compound; space group; system; functional; average volume per atom [Å^3/atom]; experiment
rhombohedral Ra3As2S8; R-3c; -; r2SCAN+rVV10; 32; -
rhombohedral LaLu4N5; R-3m; -; r2SCAN; 14; -
monoclinic Li2NiMnO4; P2/m; -; r2SCAN+U; 9; -
tetragonal GdAgAu; I4mm; -; r2SCAN; 22; -
triclinic Te2Br; P-1; -; rev-vdW-DF2; 35; Te2Br (Pnma): volume 31.98 Å³/atom (diffraction)
Th2AsI2; R-3m; -; r2SCAN+rVV10; 34; -
tetragonal CrTeI; I41md; -; r2SCAN+rVV10; 29; -
cubic CaHfF6; Fm-3m; -; r2SCAN; 19; -
Tl2TeBr6; P4/mnc; -; PBE; 36; volume 33.10 Å³/atom (diffraction)
trigonal RbNi2AlO6; P-31m; NM calculation; r2SCAN+rVV10; 13; -
tetragonal ZnMn3Te4; I-42m; -; r2SCAN; 31; -
rhombohedral LiHoS2; R-3m; -; r2SCAN+rVV10; 20; -